| Crystal | Space group | System | Method | Theoretical band gap Eg [eV] | measured |
|---|---|---|---|---|---|
| LaSc2RhZn2 | I4mm | - | PBEsol+DMFT | 0.00 | - |
| wurtzite AlAs | P63mc | -3.6% uniaxial strain parallel to [0001] | PBEsol+D3 | 1.22 | unstrained AlAs (F-43m): band gap 2.16 eV |